Calculations on BiSb3Te6 [Imm2] with r2SCAN yield a lattice parameter a of 4.418 angstrom, a b of 6.371 angstrom, a c lattice constant of 23.07 angstrom, a density of 6.852 g cm⁻³, a mean nearest-neighbour (NN) spacing of 3.083 angstrom and a minimum nearest-neighbour distance of 3.004 angstrom. Calculations on an In_Ir center (site 2 of 2) in Ti-Ir-Al compound Ti6Ir7Al16 [Fm-3m] (1 of 7 replaced) with r2SCAN yield a lattice parameter a of 12.19 angstrom, an average nearest-neighbor distance at the 8-coordinate dopant site of 2.763 angstrom and a volumetric strain based on volume per atom of 2.650 %. Calculations on the iron gallium sulfide Fe2Ga2S5 [P6_3/mmc] with r²SCAN+rVV10 (remark: not the ground state) yield a lattice parameter a of 3.600 angstrom, a c lattice constant of 30.16 angstrom, a density of 4.037 g cm⁻³, a mean nearest-neighbour (NN) spacing of 2.317 angstrom and an average interlayer spacing of 15.08 angstrom. With r2SCAN, we obtain for a Rh_Ge center in hexagonal Mn3Ge [P6_3/mmc] (1 of 6 replaced) a lattice parameter a of 5.536 angstrom, a c lattice constant of 4.453 angstrom, an average nearest-neighbor distance at the 12-coordinate dopant site of 2.740 angstrom and a volumetric strain based on volume per atom of 4.561 %. Calculations on Zn2Hg2SeTe3 [Cm] with PBEsol yield a lattice parameter a of 7.588 angstrom, a b of 4.387 angstrom, a c lattice constant of 14.52 angstrom, a density of 6.935 g cm⁻³, a mean nearest-neighbour (NN) spacing of 2.610 angstrom and an average distance from Se to the nearest atom of 2.435 angstrom. With r²SCAN+D3(BJ), we obtain for a Bi_Te center (site 3 of 3) in TiPt2Se3Te3 [P3m1] (1 of 12 replaced) a lattice parameter a of 3.844 angstrom, a c lattice constant of 16.63 angstrom, an average nearest-neighbor distance at the 3-coordinate dopant site of 2.753 angstrom and a volumetric strain based on volume per atom of 0.146 %. Calculations on In substituting for Ge (site 1 of 3) in SnGe7 [R3] (1 in 28) with r2SCAN yield a lattice parameter a of 10.12 angstrom, a c lattice constant of 6.094 angstrom, an average nearest-neighbor distance at the 4-coordinate dopant site of 2.694 angstrom and a volumetric strain based on volume per atom of 1.040 %. Calculations on Re substituting for Ti in TiS2 [I41/amd] (1 in 8) with r2SCAN yield a lattice parameter a of 6.915 angstrom, a c lattice constant of 9.793 angstrom, an average nearest-neighbor distance at the 6-coordinate dopant site of 2.411 angstrom and a volumetric strain based on volume per atom of -0.811 %. Measurements on Sr2CrO4 (I4/mmm) find a = 3.819, c = 12.505 Å (powder XRD). Calculations on K2NiF4-type Sr2CrO4 with r2SCAN yield a lattice parameter a of 3.786 angstrom, a c lattice constant of 12.65 angstrom, a density of 5.335 g cm⁻³, a mean nearest-neighbour (NN) spacing of 2.091 angstrom and a minimum nearest-neighbour distance of 1.893 angstrom. Calculations on a Br_S center (site 1 of 2) in barium copper tin sulfide BaCu2SnS4 [P3_121] (1 of 12 replaced) with r2SCAN yield a lattice parameter a of 6.421 angstrom, a c lattice constant of 15.77 angstrom, an average nearest-neighbor distance at the 3-coordinate dopant site of 2.838 angstrom and a volumetric strain based on volume per atom of 2.671 %. With r2SCAN, we obtain for the Ca-Mg-Pt-Al compound CaMgPt2Al2 [P-3m1] a lattice parameter a of 4.366 angstrom, a c lattice constant of 6.912 angstrom, a density of 7.400 g cm⁻³, a mean nearest-neighbour (NN) spacing of 2.700 angstrom and a minimum nearest-neighbour distance of 2.522 angstrom. With r2SCAN, we obtain for MgZn3SSe3 [Cm] a lattice parameter a of 14.79 angstrom, a b of 4.011 angstrom and a c lattice constant of 6.943 angstrom. Calculations on S substituting for P in BaIrP [P213] (1 in 8) with r2SCAN yield a lattice parameter a of 6.495 angstrom, an average nearest-neighbor distance at the 3-coordinate dopant site of 2.358 angstrom and a volumetric strain based on volume per atom of -0.295 %. Calculations on a Cd_Ga center in GaBAs2 [P3m1] (1 of 9 replaced) with r2SCAN yield a lattice parameter a of 3.666 angstrom, a c lattice constant of 6.250 angstrom, an average nearest-neighbor distance at the 4-coordinate dopant site of 2.499 angstrom and a volumetric strain based on volume per atom of 0.650 %. Calculations on Ra2MgSb2 [Ibam] with r2SCAN yield a lattice parameter a of 7.631 angstrom, a b of 14.74 angstrom and a c lattice constant of 7.216 angstrom. Calculations on a C_B center in Sr2Pt6BSb [R-3m] (1 of 4 replaced) with r2SCAN yield a lattice parameter a of 5.866 angstrom, a c lattice constant of 19.41 angstrom, an average nearest-neighbor distance at the 6-coordinate dopant site of 2.077 angstrom and a volumetric strain based on volume per atom of -0.245 %. Calculations on a Co_P center in CuPN2 [I-42d] (1 of 8 replaced) with r2SCAN yield a lattice parameter a of 4.454 angstrom, a c lattice constant of 7.816 angstrom, an average nearest-neighbor distance at the 4-coordinate dopant site of 1.830 angstrom and a volumetric strain based on volume per atom of 1.337 %. With r2SCAN, we obtain for Hf substituting for Sc in ScZrRuIr [F-43m] (1 in 8) a lattice parameter a of 6.482 angstrom, an average nearest-neighbor distance at the 8-coordinate dopant site of 2.792 angstrom and a volumetric strain based on volume per atom of 0.140 %. Calculations on a Co_Pt center (site 5 of 5) in Pt-Cu compound Pt7Cu5 [Pmm2] (4.76% Co doping) with r2SCAN yield a lattice parameter a of 2.718 angstrom, a b of 8.093 angstrom, a c lattice constant of 7.508 angstrom, an average nearest-neighbor distance at the 12-coordinate dopant site of 2.695 angstrom and a volumetric strain based on volume per atom of -0.609 %. With HSE06, we obtain for SrI4 [P-1] a lattice parameter a of 6.357 angstrom, a b of 8.969 angstrom and a c lattice constant of 9.352 angstrom. Calculations on CaHfSiO5 [C2/c] with r2SCAN yield a lattice parameter a of 6.738 angstrom, a b of 8.904 angstrom, a c lattice constant of 7.367 angstrom and an angle between the a and c axes of the conventional cell of 113.5 °. With r2SCAN, we obtain for a Pt_Ru center in Ta-Ru-Cu compound TaRuCu [I4mm] (1 of 9 replaced) a lattice parameter a of 3.243 angstrom, a c lattice constant of 8.297 angstrom, an average nearest-neighbor distance at the 10-coordinate dopant site of 2.704 angstrom and a volumetric strain based on volume per atom of 0.504 %. Calculations on HfZr3SiN2 [C2] with r2SCAN yield a lattice parameter a of 6.895 angstrom, a b of 9.622 angstrom, a c lattice constant of 4.884 angstrom, a density of 7.384 g cm⁻³, a mean nearest-neighbour (NN) spacing of 2.223 angstrom and an average distance from Si to its 6 nearest neighbors of 2.492 angstrom. In experiments on MnAlGe (P4/nmm), a = 3.914 Å. With PBEsol, we obtain for Cu2Sb-type MnAlGe [P4/nmm] a lattice parameter a of 3.848 angstrom and a c lattice constant of 5.827 angstrom. Calculations on a Ge_Bi center in Cs2Sr2AsBi [P4mm] (1 of 4 replaced) with r2SCAN yield a lattice parameter a of 5.588 angstrom, a c lattice constant of 8.705 angstrom, an average nearest-neighbor distance at the 5-coordinate dopant site of 3.317 angstrom and a volumetric strain based on volume per atom of -1.386 %. With r2SCAN, we obtain for As substituting for Se (site 3 of 4) in Cd5ZnS2Se4 [Cm] (1 in 12) a lattice parameter a of 15.71 angstrom, a b of 4.170 angstrom, a c lattice constant of 10.10 angstrom, an average nearest-neighbor distance at the 4-coordinate dopant site of 2.543 angstrom and a volumetric strain based on volume per atom of -0.137 %. With r2SCAN, we obtain for Ti5RhPd4 [P4/mmm] a lattice parameter a of 2.845 angstrom and a c lattice constant of 18.80 angstrom. Calculations on an Au_Pt center in niobium platinum silicide Nb2PtSi2 [P4/mbm] (1 of 6 replaced) with r2SCAN yield a lattice parameter a of 6.394 angstrom, a c lattice constant of 3.717 angstrom, an average nearest-neighbor distance at the 4-coordinate dopant site of 2.557 angstrom and a volumetric strain based on volume per atom of 0.524 %. Calculations on an In_Hg center in sodium mercury tin selenide Na2HgSnSe4 [I-4] (1 of 4 replaced) with r2SCAN yield a lattice parameter a of 6.708 angstrom, a c lattice constant of 11.13 angstrom, an average nearest-neighbor distance at the 4-coordinate dopant site of 2.607 angstrom and a volumetric strain based on volume per atom of 1.415 %. Calculations on a Sn_In center in Sr-Pt-Zn-In compound Sr2Pt4Zn3In [P-4m2] (1 of 4 replaced) with r2SCAN yield a lattice parameter a of 4.309 angstrom, a c lattice constant of 10.89 angstrom, an average nearest-neighbor distance at the 4-coordinate dopant site of 2.632 angstrom and a volumetric strain based on volume per atom of 0.073 %. Calculations on a B_Si center in Ba2SiSe4 [Ama2] (1 of 4 replaced) with r2SCAN yield a lattice parameter a of 10.57 angstrom, a b of 11.04 angstrom, a c lattice constant of 7.649 angstrom, an average nearest-neighbor distance at the 4-coordinate dopant site of 2.090 angstrom and a volumetric strain based on volume per atom of -1.325 %. With r2SCAN, we obtain for a Re_Ti center (site 1 of 2) in Ti-Al compound TiAl3 [I4/mmm] (25% Re doping) a lattice parameter a of 3.861 angstrom, a c lattice constant of 32.86 angstrom, an average nearest-neighbor distance at the 12-coordinate dopant site of 2.729 angstrom and a volumetric strain based on volume per atom of -1.707 %.